Simulation summary

DFT (PBEsol) gives a sheet of HgNiCl4 an ionisation energy of 6.7 eV. DFT (r2SCAN) predicts that Ge7C [P3m1] (+0.8% biaxial strain in the (0001) plane) has an energy relative to the unstrained structure of 1.438 meV/atom and an average in-plane stress (tensile positive) of 1.544 GPa. SCAN gives MnFePt6 [P4/mmm] (-1.6% biaxial strain in the (100) plane) a density of states N(E) averaged over approximately E_F ± 0.2 eV of 0.589 states/eV per atom, a spin polarization near the Fermi level of 9.18 % and a highest spin magnetic moment among all atomic sites of 4.040 μ_B. DFT (LDA) gives ZrN [P63/mmc] a density of states N(E) averaged over approximately E_F ± 0.2 eV of 0.275 states/eV per atom. DFT (LDA) predicts that MoO2 [P42/mnm] (on the lattice of VO2) has an average nearest-neighbour interatomic distance of 1.839 Å and a Mo-site bond length averaged over the 6 nearest neighbours of 1.899 Å. RPBE gives LiScSTe [Pmm2] (-3% biaxial strain in the (001) plane) a calculated VBM–CBM gap of 0.0 eV. DFT (r2SCAN) predicts that osbornite (TiN) has a density of states N(E) averaged over approximately E_F ± 0.2 eV of 0.407 states/eV per atom and a mean magnitude of the group velocity on the Fermi surface of 7.295 10⁵ m/s. DFT (PBEsol) predicts that orthorhombic perovskite KNbO3 has a length of lattice vector a of 3.962 Å, a b lattice parameter of 5.679 Å, a c-axis lattice parameter of 5.696 Å, a density of 4.665 g/cc, an average nearest-neighbour interatomic distance of 2.077 Å and a distance from oxygen to the closest atom in its first coordination shell of 1.886 Å. Experiment gives it a = 4.007 Å (perovskite, on the paper's own axes) and a density of 4.617 g/cm³ (orthorhombic). DFT (PBEsol) predicts that KFe2P2 [I4/mmm] has a density of 4.060 g/cc, an average nearest-neighbour interatomic distance of 2.398 Å, a length of lattice vector a of 3.749 Å, a c-axis lattice parameter of 12.38 Å and a P-site bond length averaged over the 4 nearest neighbours of 2.166 Å. rSCAN gives B2 NiMn [Pm-3m] a density of states N(E) averaged over approximately E_F ± 0.2 eV of 0.543 states/eV per atom, a mean magnitude of the group velocity on the Fermi surface of 4.524 10⁵ m/s, a spin polarization near the Fermi level of -44.43 % and a highest spin magnetic moment among all atomic sites of 3.765 μ_B. WC predicts that RuNiAl3 [I4mm] has a density of states N(E) averaged over approximately E_F ± 0.2 eV of 0.319 states/eV per atom. PBE0@PBE gives hexagonal La2O3 (at 3 GPa) a calculated VBM–CBM gap of 6.5 eV. Experiment gives La2O3 (P-3m1) at ambient pressure a band gap of 5.5 eV. HSEsol predicts that an atomically thin sheet of PtS2 has a calculated VBM–CBM gap of 2.6 eV. revPBE gives WO3 [Cmcm] (-3% uniaxial strain along [100]) an atomic volume of 14 A^3/atom. In the lab, unstrained WO3 (P21/c) shows a volume of 13.22 Å³/atom (diffraction). PBE+D3(BJ) gives Mo4SSe3Te4 [P3m1] (-1.6% biaxial strain in the (0001) plane) a length of lattice vector a of 3.308 Å, a c-axis lattice parameter of 26.42 Å, a density of 7.713 g/cc, an average nearest-neighbour interatomic distance of 2.577 Å, a distance from selenium to the closest atom in its first coordination shell of 2.524 Å and a distance from Se to its farthest first-shell neighbor of 2.533 Å. DFT (r2SCAN) gives ZrTi3O8 [C222] (+0.8% biaxial strain in the (010) plane) an atomic volume of 12 A^3/atom. GLLB-SC gives BaSrHf2O6 [P4/mmm] (+1% biaxial strain in the (100) plane) a calculated lowest direct bandgap of 6.818 eV. DFT (PBEsol) predicts that Ni3In2PBr [R3m] (-2% biaxial strain in the (0001) plane) has an out-of-plane strain ε_⊥ for the (0001) orientation of 1.542 %. optB88-vdW predicts that NbP [I41md] (+1.5% uniaxial strain along [001]) has an atomic volume of 16 A^3/atom. DFT (r2SCAN) gives HfTi3O8 [Cm] a calculated lowest direct bandgap of 3.430 eV. MACE-MPA-0 (machine-learned potential) predicts that In2GaP3 [Cc] has a formation energy per atom of -0.3 eV/atom. LAK predicts that HfWN2 [P-6m2] has an atomic volume of 11 A^3/atom. GFN1-xTB (tight binding) gives SiC [P3m1] a hole eff. mass (directional harmonic avg.) of 0.940 m0. In experiments on SiC (6H, P63mc), the hole mass is 1 m_e (p-type, Hall measurements). DFT (LDA) predicts that NbPtS2Se2 [P2/m] has an electronic density of states at the Fermi level N(E_F) of 0.710 states/eV per atom.